First-principles data

[MACE-MPA-0 (machine-learned potential)] cubic InNiAuMn (space group F-43m): cell volume per atom = 16.2 A^3/atom
[PET-OMAD-S (machine-learned potential)] AuCuSb (space group Pmm2): cell volume per atom = 18.1 A^3/atom
[DFT-PBE] Rb2K2Se3S3 (space group Cm): cell volume per atom = 32.3 A^3/atom
[SevenNet-l3i5 (machine-learned potential)] rhombohedral HfMnO3 (space group R3c), (0001)-plane biaxial strain: +1.5%: cell volume per atom = 12.5 A^3/atom
[DFT-PBEsol] LiGaSiO4 (space group C2/m), at 12 GPa: cell volume per atom = 8.8 A^3/atom [expt.: LiGaSiO4 (R3) at ambient pressure: volume = 11.64 Å³/atom (diffraction)]
[DFT-PBEsol] Sr2HfNbO6 (space group P4/mmm), at 3 GPa: cell volume per atom = 13.2 A^3/atom
[DFT-PBEsol] orthorhombic Ti2HfPb3O9 (space group Pmm2): cell volume per atom = 13.1 A^3/atom
[DFT (LDA)] L10 iron platinum, (001)-plane biaxial strain: +1.5%: cell volume per atom = 13.2 A^3/atom [expt.: unstrained FePt (P4/mmm): volume = 13.70 Å³/atom (diffraction)]
[DFT-PBEsol] monoclinic ordered Hf0.5Zr0.5O2 (space group P2_1/m): cell volume per atom = 11.0 A^3/atom
[CHGNet 0.3.0 (machine-learned potential)] tetragonal ordered Hf0.25Zr0.75O2 (space group I-42m): cell volume per atom = 11.6 A^3/atom
[PET-OMat-S (machine-learned potential)] trigonal ordered Ge0.625Si0.375 (space group P3m1), (0001)-plane biaxial strain: +2%: cell volume per atom = 23.2 A^3/atom
[PBE+U] monoclinic CoMn2Ba2F10 (space group C2/m): cell volume per atom = 14.9 A^3/atom
[optB88-vdW] trigonal NiCo4Fe (space group P3m1): cell volume per atom = 10.9 A^3/atom
[vdW-DF2] rutile (titania), (110)-plane biaxial strain: +3%: cell volume per atom = 11.7 A^3/atom [expt.: unstrained TiO2 (P42/mnm): volume = 10.39 Å³/atom (300 K, diffraction)]
[PET-OMat-S (machine-learned potential)] orthorhombic Sn4CuAg11 (space group Amm2), (001)-plane biaxial strain: +2.4%: cell volume per atom = 19.4 A^3/atom
[SevenNet-0 (machine-learned potential)] tetragonal CoZrAs (space group P4_2/mmc): cell volume per atom = 17.3 A^3/atom
[DFT-PBEsol] trigonal mercuric telluride (space group P3_221), (0001)-plane biaxial strain: +2.25%: cell volume per atom = 30.6 A^3/atom [expt.: unstrained HgTe (F-43m): volume = 33.70 Å³/atom (diffraction)]
[SevenNet-0+D3(BJ) (machine-learned potential)] ZnSnF6 (space group Pm), -1% biaxial strain in the (100) plane: cell volume per atom = 12.9 A^3/atom [expt.: unstrained ZnSnF6 (R-3): volume = 13.55 Å³/atom (diffraction)]
[CHGNet 0.3.0 (machine-learned potential)] orthorhombic ordered Ga0.5Al0.5N (space group Pmc2_1), -3% strain applied along the [010] axis: cell volume per atom = 11.1 A^3/atom
[SevenNet-0 (machine-learned potential)] tetragonal SnZrBa6O2 (space group P4/mmm): cell volume per atom = 34.7 A^3/atom
[DFT (LDA)] orthorhombic germanium monoselenide, (100)-plane biaxial strain: -2%: cell volume per atom = 21.1 A^3/atom [expt.: unstrained GeSe (Pnma): volume = 22.91 Å³/atom (diffraction)]
[DFT-PBEsol] InGa5P3As3 (space group Pm): cell volume per atom = 22.1 A^3/atom
[DFT-PBE] orthorhombic ordered Ga0.5In0.5N (space group Pmc2_1): cell volume per atom = 13.8 A^3/atom
[PBE+D3(BJ)] monoclinic ordered MoS1.5Se0.5 (space group Cm): cell volume per atom = 17.8 A^3/atom